Simulation summary

Within hybrid DFT (HSE06), tetragonal TiV2Sn (P4_2/mmc) is found to have a D(E) averaged from about 0.4 eV below to about 0.4 eV above EF of 0.989 states/eV per atom.
Within PET-OMat-S (machine-learned potential), tetragonal Sc5Ru4Au (P4/mmm) is found to have an E_form of -0.61 eV atom⁻¹.
A neutral germanium antisite on the ruthenium site in tetragonal CeRu2Ge2 (I4/mmm) (relative to the pure elements, supercell of 25 atoms) was studied in BEEF-vdW (remark: doubtful: it includes the strain energy of another functional's geometry), where its formation energy E_f equals 1.95 eV.
rhombohedral ScInSe2 (R3m) was studied in hybrid DFT (HSE06), where its calculated max. energy gap near EF equals 0.517 eV and its calculated energy separation between the highest filled and lowest empty states equals 0.517 eV.
Within rev-vdW-DF2, the (11-20) trigonal SnHgS2 surface (P-3m1) (5.4 Å thick) is found to have an ionization potential (IP) of 5.63 eV.
CoPt2Cu (R3m) was studied in DFT (r2SCAN), where its D(E) averaged from about 0.2 eV below to about 0.2 eV above EF equals 0.636 states/eV per atom, its Fermi velocity averaged over the Fermi surface equals 5.051 10⁵ m/s, its near-EF spin polarization equals -39.19 % and its highest spin moment of any atom equals 2.141 μ_B.
Within r²SCAN+D3(BJ), monoclinic PtPdSe4 (C2/m) is found to have a calculated E_gap of 0.00 eV.
Within DFT (LDA), Mo substituting for Fe in hcp Fe (P63/mmc) (1 in 36) (remark: doubtful) is found to have a D(E) averaged from about 0.4 eV below to about 0.4 eV above EF of 1.869 states/eV per atom, a near-EF spin polarization of -11.88 %, a total magnetic moment per cell of 78.04 μ_B and a highest spin moment of any atom of 2.377 μ_B.
Gallium substituting for boron in cubic AgBC4N4 (silver tetracyanoborate) (P-43m) (1-in-4 replacement) was studied in DFT (LDA) (remark: doubtful: it includes the strain energy of another functional's geometry), where its ΔE_sub equals 1.76 eV.
Within DFT (LDA), the (010) orthorhombic Ti2TaRu3 surface (Cmmm) (13.0 Å thick) (remark: doubtful: it includes the strain energy of another functional's geometry) is found to have a surface energy σ of 2.74 J m-2.
Within DFT (PBEsol), tetragonal Cd5SeTe4 (I-4) is found to have a calculated E_gap of 0.58 eV. Experimentally, Cd5SeTe4 (alloy, F-43m) has a band gap of 1.43 eV (photoluminescence).
The (100) surface of La5NiTe2 (Pbam) (4.0 Å film) was studied in DFT (PBEsol), where its surface energy σ equals 0.78 J m-2.
Within DFT (LDA), germanium substituting for silicon in hexagonal Ti6GaSi (P-6m2) (1-in-6 replacement) (remark: doubtful: it includes the strain energy of another functional's geometry) is found to have a ΔE_sub of 0.19 eV.
Within MEAM (force field), tetragonal VPd7 (I4/mmm) (remark: without LO-TO splitting) is found to have a highest Γ-point phonon frequency of 252 cm⁻¹.
trigonal MnPt2O6 (P-31m) was studied in hybrid DFT (HSE06), where its net spin moment equals 0.33 Bohr magnetons per atom.
Within PBEsol+SOC, lead substituting for manganese in A-site-ordered perovskite YMn3Al4O12 (1-in-6 replacement) (remark: not the ground state; doubtful) is found to have a total magnetic moment per cell of 18.99 μ_B.
Within DFT (LDA), hafnium substituting for bismuth in monoclinic BiBO3 (bismuth orthoborate) (P2_1/c) (1-in-8 replacement) (remark: doubtful: it includes the strain energy of another functional's geometry) is found to have a ΔE_sub of -4.79 eV.
orthorhombic TeSe (P2_12_12_1) was studied in DFT (PBEsol), where its unit cell dimension a equals 6.303 angstrom, its unit-cell parameter b equals 6.568 angstrom, its c-axis length equals 11.01 angstrom, its ρ_calc equals 6.019 g/cc, its average nearest-neighbour interatomic distance equals 2.651 angstrom and its minimum distance between any two atoms equals 2.553 angstrom.
A sheet of ZrS2I2 (P-1) (3 layers) was studied in DFT (LDA), where its ionization potential (IP) equals 6.05 eV.
The (110) surface of Co2Pt2Cu (Imm2) (4.3 Å film) was studied in HISS (remark: doubtful: the run may have ended in a false, metastable or unconverged electronic or spin state), where its D(E) averaged from about 0.2 eV below to about 0.2 eV above EF equals 0.209 states/eV per atom, its near-EF spin polarization equals 45.49 % and its highest spin moment of any atom equals 2.366 μ_B.
the (110) tetragonal HfZr2Ag surface (P4/mmm) (6.7 Å thick) was studied in DFT (LDA), where its D(E) averaged from about 0.2 eV below to about 0.2 eV above EF equals 1.604 states/eV per atom.
Within DFT (PBEsol), mercury substituting for gold in orthorhombic Au2Ag7Sn3 (Amm2) (1-in-6 replacement) (remark: doubtful) is found to have a ΔE_sub of 0.14 eV.
orthorhombic PbSnTeS (Pmmm) was studied in AM05 (remark: doubtful: it includes the strain energy of another functional's geometry), where its excess enthalpy over a mechanical mixture of P4/mmm PbSnS2 and P4/mmm PbSnTe2 equals 82.33 meV/atom.
A neutral Mo-on-Cu antisite (next to 9 Al and 3 W) in WMoCu2Al8 (P312) (36-atom cell) was studied in hybrid DFT (HSE06), where its D(E) averaged from about 0.4 eV below to about 0.4 eV above EF equals 0.351 states/eV per atom.